GGA-PBEsol gives the (001) surface of TaW2 (C2/m) (12.1 Å film) an electronic DOS in a window of about ±0.2 eV centered on the Fermi energy of 0.669 states/eV per atom.
r²SCAN+D3(BJ)-ATM predicts that Ti6CO2 (Pnnm) (remark: doubtful: it includes the strain energy of another functional's geometry) has a formation energy of -1.61 eV per atom.
vdW-DF-C09 gives In_Ga in V2RhGa (I4/mmm) (1 in 8) (remark: doubtful: it includes the strain energy of another functional's geometry) a substitution energy E_sub of 1.36 eV.
GGA-PBEsol gives RbLuO2 (P63/mmc) a frequency of the lowest Γ-point optical mode (negative values denote imaginary frequencies) of 40.11 cm⁻¹, an average electronic part of the relative permittivity of 3.913, an orientationally averaged refractive index in the long-wavelength limit of 1.978 and a refractive index difference ne − no of -0.101.
PET-MAD-S 1.6 (machine-learned potential) predicts that ScHfZrZn3 (I4/mmm) has a polycrystalline transverse sound velocity of 1.921 km s⁻¹ and a θD from the mean sound velocity of 245.1 K.
HSE06 predicts that a neutral Rb interstitial in Rb4CuSi2O7 (P-1) (28-atom cell) has a calculated ε(lowest unoccupied) − ε(highest occupied) of 2.556 eV, a M_tot per cell of 1 Bohr magnetons and a largest local magnetic moment (spin contribution) of 0.683 Bohr magnetons.
LDA predicts that V_Se[0] (site 3 of 3) in Ga8Te4Se3S (P1) (32-atom cell) has a calculated largest gap near EF of 0.302 eV and a calculated ε(lowest unoccupied) − ε(highest occupied) of 0.302 eV.
PBEsol+D4 predicts that the (11-20) surface of Li2UN2 (P-3m1) (5.2 Å film) has an electron work function of 3.01 eV.
r²SCAN gives Cs_K (site 2 of 3) in RbK3Au2P2 (Pm) (1 in 12) a substitution energy E_sub of 0.11 eV.
HSE06 predicts that the (010) surface of Sc2InN3 (C2/c) (9.6 Å film) has a calculated smallest direct gap of 1.451 eV.
GGA-PBEsol predicts that Cu_i[0] in Fr2NiCl6 (Fm-3m) (36-atom cell, from the pure elements) has a defect formation energy of -0.38 eV.
PET-OMAD-S (machine-learned potential) predicts that V8Ga2PbSi (I4/mmm) has a polycrystalline shear modulus in the Voigt-Reuss-Hill approximation of 61.57 GPa, a VRH Young's modulus of 163.7 GPa, a maximum zone-centre phonon frequency ω_max of the modelled cell of 320.6 cm⁻¹, a Poisson's ratio (Hill) of 0.329, an isotropic aggregate VP of 5.593 km s⁻¹ and a polycrystalline transverse sound velocity of 2.823 km s⁻¹.
HISS predicts that the (110) surface of Rb2PdF3Br (Amm2) (7.2 Å film) (remark: doubtful: the cells may differ in a second way, such as a distortion that only some of them made, so their differences needn't come from the stated change) has an ionization potential (IP) of 6.68 eV.
GGA-PBEsol predicts that In_Mg (site 2 of 4) in ordered Mg0.875Zn0.125O (R-3m) (4.76% In) (remark: doubtful) has a M_tot per cell of 0.119 Bohr magnetons and a largest local magnetic moment (spin contribution) of 0.037 Bohr magnetons.
HSE06 gives Cd_In in La3Rh2In3 (P31m) (1 in 9) (remark: doubtful: it includes the strain energy of another functional's geometry) a substitution energy E_sub of 0.32 eV.
HSE06 predicts that S_Se[0] (site 2 of 4) in Ge6SSe4Te (P3m1) (36-atom cell, from the pure elements) has a defect formation energy of 0.11 eV.
HSE06+D3 gives an atomically thin sheet of ordered In0.5Al0.5Cl3 (C2) (4 layers) a calculated VBM–CBM gap of 5.35 eV.
GGA-PBEsol predicts that the (10-11) surface of WPd4 (R-3m) (7.1 Å film) has an electron work function of 4.93 eV.
MACE-MPA-0+D3(BJ) (machine-learned potential) predicts that an atomically thin sheet of ordered SnS1.5Se0.5 (Cm) (2 layers) has a cleaving energy of 0.37 J/m2.
LDA predicts that the (010) surface of CuVO3 (Cm) (6.3 Å film) has an ionization potential (IP) of 5.40 eV.
HSE06 gives the (110) surface of FeIrCo4 (Pmmm) (8.2 Å film) (remark: not the ground state) an electronic DOS in a window of about ±0.2 eV centered on the Fermi energy of 0.315 states/eV per atom, a spin polarization near EF of -27.59 % and a largest local magnetic moment (spin contribution) of 3.335 Bohr magnetons.
MS-B86bl gives Ga_Zn in BeZnS2 (I-42d) (1 in 8) (remark: doubtful: it includes the strain energy of another functional's geometry) a substitution energy E_sub of 1.78 eV.
SOGGA gives the (110) surface of Nb4Mo3Cr (P4/mmm) (6.7 Å film) (remark: doubtful: it includes the strain energy of another functional's geometry) a γ_surf of 3.04 J/m2.
MACE-MPA-0 (machine-learned potential) predicts that Sr2CaPdAl3Ge2 (Amm2) has a volume of 22.7 Å^3/atom.
r²SCAN+D3(BJ)-ATM gives NbRuP (Pnma) an electronic DOS in a window of about ±0.4 eV centered on the Fermi energy of 0.364 states/eV per atom.
GGA-PBEsol predicts that ordered Mn3Si0.75Ge0.25 (Pm-3m) (remark: doubtful) has a mixing enthalpy with respect to Fm-3m Mn3Ge and Fm-3m Mn3Si of 2.564 meV per atom, a Poisson's ratio (Hill) of 0.301, an isotropic aggregate VP of 6.792 km s⁻¹, a polycrystalline transverse sound velocity of 3.627 km s⁻¹ and a θD from the mean sound velocity of 543.5 K.
HISS predicts that the (110) surface of CaPtAl4 (Cmcm) (8.1 Å film) (remark: doubtful: the cells may differ in a second way, such as a distortion that only some of them made, so their differences needn't come from the stated change) has an electron work function of 3.79 eV.
r²SCAN predicts that arsenic monoselenide (Fm-3m) has a volume of 21.4 Å^3/atom. Experimentally, AsSe (P21/c) has a volume of 26.63 Å³/atom (diffraction).
HSE06 predicts that Sc6Bi2SbSe3 (C2/m) has a calculated VBM–CBM gap of 0.00 eV.
r²SCAN predicts that the (001) surface of RuP3 (P-1) (10.9 Å film) has an avg. NN distance rNN of 2.216 Å, a z_max − z_min of the slab's atomic positions of 10.36 Å and a shortest nearest-neighbor distance of 2.149 Å.
v2-sregTM predicts that Ag_Au in HfZr2PtAu2Al3 (Amm2) (25% Ag) has an electronic DOS in a window of about ±0.4 eV centered on the Fermi energy of 0.456 states/eV per atom.
HSE06+D3(BJ) predicts that F_S (site 3 of 6) in HfTaSnS6 (P3m1) (1 in 24) has an electronic DOS in a window of about ±0.4 eV centered on the Fermi energy of 0.238 states/eV per atom.